Ag3CuIr4(SO4)8 (C2/m) was studied in HSE06, where its average volume per atom equals 13.2 A^3/atom.
Within r²SCAN, Hf6CO (P-31c) is found to have an average volume per atom of 17.6 A^3/atom.
Within r²SCAN, Rh5In7 (I4mm) is found to have an average volume per atom of 19.7 A^3/atom.
Within r²SCAN, Cu3Al4 (Ia-3d) is found to have an average volume per atom of 14.1 A^3/atom.
Within r²SCAN, CoTi15S32 (R3m) is found to have an average volume per atom of 19.4 A^3/atom.
Pb8Ti15GeO48 (Cm) was studied in B3LYP, where its average volume per atom equals 12.2 A^3/atom.
Within r²SCAN, Bf-titanium monoboride is found to have an average volume per atom of 10.6 A^3/atom. Experiment gives TiB (Pnma) a volume of 10.67 Å³/atom (diffraction).
Within r²SCAN, LiBiS2 (R-3m) (no spin) is found to have an average volume per atom of 21.5 A^3/atom.
Within r²SCAN, Zr2CoNi (Fm-3m) is found to have an average volume per atom of 16.4 A^3/atom.
Within r²SCAN, double perovskite barium gadolinium tantalate (I4/m) is found to have an average volume per atom of 15.4 A^3/atom.
Within HSE06, AgCuZnSiTe4 (I-4) is found to have an average volume per atom of 28.5 A^3/atom.
Within r²SCAN, Ti2SnO6 (P42/mnm) is found to have an average volume per atom of 11.0 A^3/atom.
Mo2Te3Se (P63/mmc) was studied in r²SCAN+rVV10, where its average volume per atom equals 24.5 A^3/atom.
Within r²SCAN, NpTaO4 (C2/c) is found to have an average volume per atom of 13.3 A^3/atom.
thallium arsenic selenide (R3m) was studied in r²SCAN+rVV10, where its average volume per atom equals 28.8 A^3/atom. In experiments on Tl3AsSe3 (R3m), the volume is 28.50 Å³/atom (diffraction).
Within HSE06, Mg2Mn3O8 (P63mc) is found to have an average volume per atom of 10.1 A^3/atom.
Ta6Nb5 (C2/m) was studied in r²SCAN, where its average volume per atom equals 18.0 A^3/atom.
Cd2Zn2Te3Se (Cmm2) was studied in r²SCAN, where its average volume per atom equals 30.2 A^3/atom.
Within HSE06, MgVO2 (R-3m) is found to have an average volume per atom of 9.6 A^3/atom.
Within r²SCAN+rVV10, tetragonal tungsten bronze Ba3Nb5O15 is found to have an average volume per atom of 13.8 A^3/atom.
Within r²SCAN, YPt3P (P4mm) is found to have an average volume per atom of 17.4 A^3/atom.
HfTi4B5 (I4/m) was studied in r²SCAN, where its average volume per atom equals 12.1 A^3/atom.
Mg3ZnTe4 (Pmn21) was studied in r²SCAN+rVV10, where its average volume per atom equals 32.1 A^3/atom.
LaMn2Si2 (I4/mmm) was studied in GGA-PBEsol, where its average volume per atom equals 16.5 A^3/atom. Experimentally, it has a volume of 17.96 Å³/atom (diffraction).
Lu3Pd (Pnma) was studied in r²SCAN, where its average volume per atom equals 25.8 A^3/atom.
Within r²SCANh, Ag12Al11SbSe12S12 (P1) is found to have an average volume per atom of 23.2 A^3/atom.
Within r²SCAN, LiY3Al2 (P-3m1) is found to have an average volume per atom of 24.1 A^3/atom.
Within r²SCAN, LaMg6Ag4 (P-6m2) is found to have an average volume per atom of 21.5 A^3/atom.
Within r²SCAN, HfZrRu2 (Fm-3m) is found to have an average volume per atom of 17.1 A^3/atom.
Within r²SCAN, D022 VNi3 is found to have an average volume per atom of 10.8 A^3/atom. Measurements on it find a volume of 11.31 Å³/atom (diffraction).
Within r²SCAN, chalcopyrite GaAlAs2 is found to have an average volume per atom of 22.8 A^3/atom.
Within r²SCAN, Pr2Ni3P4 (P-4m2) is found to have an average volume per atom of 16.3 A^3/atom.